BaPdSnSi<sub>2</sub> (I4mm, no. 107) by SevenNet-l3i5 (machine-learned potential) (remark: without LO-TO splitting) => top zone-centre optical mode 269 cm-1
ordered K<sub>0.5</sub>Li<sub>0.5</sub>TaO<sub>3</sub> (Pmm2, no. 25) by HSE06 (remark: doubtful) => harmonic mean of the directional hole effective masses 1.605 m0
Cu<sub>2</sub>Co<sub>2</sub>PtNi (P4/mmm, no. 123), +1% isotropic strain within the (001) plane by HSE06 (remark: doubtful; without LO-TO splitting) => top zone-centre optical mode 235 cm-1
CuPt-ordered Ga<sub>0.5</sub>Al<sub>0.5</sub>As (R3m, no. 160) by SCAN => calculated band gap 1.13 eV
wurtzite CdS, +1.5% strain applied along the [1-100] axis by rSCAN => calculated E<sub>g</sub> (direct) 1.558 eV [experiment: unstrained CdS (wurtzite, P63mc): band gap 2.58 eV (exciton reflectance)]
BaMgO<sub>2</sub> (P3<sub>1</sub>21, no. 152) by PBEsol => calculated band gap 3.24 eV
4Hb-TaS<sub>2</sub> (P6<sub>3</sub>/mmc, no. 194), ε<sub>biax</sub> = -2.25% in the (11-20) plane, all other strains zero by r2SCAN+D3(BJ) => wavenumber of the lowest-lying optical phonon at the Brillouin zone centre (negative if imaginary) 23.59 cm-1
SrCl<sub>4</sub> (P-1, no. 2) by PBEsol => G<sub>H</sub> 3.96 GPa, Hill Young's modulus E<sub>H</sub> 10.38 GPa, isotropic Poisson ratio (VRH) 0.310, longitudinal wave speed c<sub>L</sub> in a polycrystal 2.341 km/s, aggregate shear-wave velocity V<sub>S</sub> 1.228 km/s
alpha-nitrogen (N), at p = 2 GPa by MACE-MPA-0+D3(BJ) (machine-learned potential) (remark: doubtful: the result may have an error that comes from the set-up or the analysis) => wavenumber of the lowest-lying optical phonon at the Brillouin zone centre (negative if imaginary) 46.78 cm-1
VMoF<sub>6</sub> (R-3, no. 148), +2.25% strain applied along the [11-20] axis by PBEsol => highest spin moment of any atom 1.853 μB, total energy per atom referenced to zero strain 0.637 meV/atom, uniaxial tensile stress (negative in compression) 0.682 GPa
InAl<sub>2</sub>N<sub>3</sub> (P3m1, no. 156) by r2SCAN => cell volume per atom 12.1 Å^3/atom
Ga2AlBP4 (R3m), on the lattice of Ga2AlBAs4 by r2SCAN => wavenumber of the lowest-lying optical phonon at the Brillouin zone centre (negative if imaginary) 73.34 cm-1
VCo<sub>3</sub>S<sub>4</sub> (P-43m, no. 215) by HSE06 => formation enthalpy -0.30 eV/atom
NaCdPO<sub>4</sub> (I-4, no. 82) by r2SCAN => static k value 5.7
ZrNiGe2 (P4/nmm) by HSE06 => incompressibility 127 GPa
ScGaAlN<sub>3</sub> (Imm2, no. 44), at p = 2.5 GPa by PET-OMAD-S (machine-learned potential) => cell volume per atom 9.6 Å^3/atom